First-principles data

Within MACE-MPA-0+D3(BJ) (machine-learned potential), SrBi2O4 (C2/m, no. 12) (-2% isotropic strain within the (100) plane) is found to have a V/N of 17.8 Å³/atom.
Within PET-MAD-S 1.6 (machine-learned potential), ordered Ti2Te2.5S0.5 (C2/m, no. 12) is found to have an incompressibility of 49 GPa.
Within OFR2, Co3Ga (Pm-3m) (-1% biaxial strain in the (001) plane) is found to have an electronic density of states near the Fermi level (within about 0.2 eV) of 0.959 states/eV per atom, an average Fermi velocity of 2.165 10⁵ m/s, a spin polarization ratio near the Fermi energy of -80.47 %, a largest local spin magnetic moment μ_spin of 1.429 μ_B, a strain energy per atom of 0.925 meV/atom and a mean in-plane stress σ∥ (positive = tensile) of -1.204 GPa.
Within r2SCAN, Rb2CuRhF6 (Fm-3m, no. 225) (remark: doubtful) is found to have a reciprocal of the direction-averaged inverse hole effective mass of 0.970 mₑ.
Within r2SCAN, Sc4Hf2TlIn (P4/mmm) (+1.5% biaxial strain in the (001) plane) is found to have a unit-cell parameter a of 3.357 Å, a lattice constant c of 32.78 Å, a mass density of 7.695 g/cm³, a mean distance to the closest neighbouring atom of 3.124 Å, a shortest Hf nearest-neighbour distance of 3.157 Å and a d_max from Hf to its first coordination shell of 3.357 Å.
Ta7W (C2/m) was studied in EAM (force field), where its V/N equals 17.7 Å³/atom.
MgLaCo2Sb2 (P-3m1, no. 164) was studied in PET-OMat-S (machine-learned potential), where its c44 equals 53.05 GPa, its ν_VRH equals 0.257, its isotropic aggregate VP equals 4.463 km s⁻¹, its polycrystalline transverse sound velocity equals 2.551 km s⁻¹ and its Debye temperature (elastic) equals 309.7 K.
Within PET-OMat-S (machine-learned potential), FeZn2Al6 (P-62m, no. 189) (-1% isotropic strain within the (0001) plane) is found to have a strain energy per atom of 1.503 meV/atom and a mean in-plane stress σ∥ (positive = tensile) of -1.595 GPa.
SiN2 (Pa-3) was studied in HSE06, where its me* equals 0.60 mₑ.
Within SevenNet-0 (machine-learned potential), rhombohedral LaCuO3 (+0.5% isotropic strain within the (0001) plane) is found to have a V/N of 11.8 Å³/atom. As measured, unstrained LaCuO3 (R-3c) has a volume of 11.54 Å³/atom (diffraction).
Within HSE06+D3(BJ), NbW2S8 (P-3m1) (remark: doubtful: it includes the strain energy of another functional's geometry) is found to have a heat of formation of -0.32 eV/atom.
Within PBEsol, Mg4Ag4Bi3Sb (I4mm, no. 107) is found to have a V/N of 22.7 Å³/atom.
Cs2LiGaF6 (Fm-3m, no. 225) was studied in PET-MAD-S 1.6 (machine-learned potential), where its V/N equals 15.5 Å³/atom. As measured, Cs2LiGaF6 (P-3m1) has a volume of 17.20 Å³/atom (diffraction).
HfNb2TiO8 (P2/m, no. 10) was studied in PBEsol (remark: doubtful), where its V/N equals 11.6 Å³/atom.
CrSiO3 (Pmma) (spins up-up-down) was studied in HSE06, where its total magnetic moment per atom equals 0.27 μ_B/atom.
Within r2SCAN, TaAl8 (I4/mmm, no. 139) (using the CrAl8 cell parameters) is found to have an electronic density of states near the Fermi level (within about 0.2 eV) of 0.507 states/eV per atom.
Within RPA@r²SCAN, MgIrCuZn (Pmmm, no. 47) is found to have a heat of formation of -0.24 eV/atom.
Within PBEsol, Ag2HgGeS4 (I-42m, no. 121) is found to have a c44 of 23.48 GPa, a ν_VRH of 0.381, an isotropic aggregate VP of 3.957 km s⁻¹, a polycrystalline transverse sound velocity of 1.738 km s⁻¹ and a Debye temperature (elastic) of 206.8 K.
Within PBEsol+DMFT, MoAu5 (Cmmm, no. 65) (using the MoRh5 cell parameters) is found to have a largest screened d-shell local moment in the paramagnetic phase of 0.936 μ_B, a maximum instantaneous local moment of a d shell of 2.013 μ_B and a quasiparticle mass renormalisation of 1.506.
Within r2SCAN, In2O3 (Cmc21, no. 36) (+1.5% isotropic strain within the (001) plane) is found to have a calculated minimum direct band gap of 1.612 eV. In the lab, unstrained In2O3 (Ia-3) shows a band gap of 2.95 eV (ceramic, diffuse reflectance).
Within AM05, CoNi5In2 (I4/mmm, no. 139) is found to have a heat of formation of -0.02 eV/atom.
antipolar orthorhombic ZrO2 (+1.5% shear deformation between [010] and [001]) was studied in r2SCAN, where its reciprocal of the direction-averaged inverse hole effective mass equals 2.186 mₑ, its strain energy per atom equals 1.018 meV/atom and its stress in shear equals 1.914 GPa.
Within HSE06, Ti3Ru2Al (P4/mmm, no. 123) (remark: without LO-TO splitting) is found to have a maximum zone-center phonon frequency (no LO-TO splitting) of 372 cm⁻¹.
PtMo2Se4Te2 (P3m1, no. 156) was studied in TM, where its calculated band gap Eg equals 0.00 eV.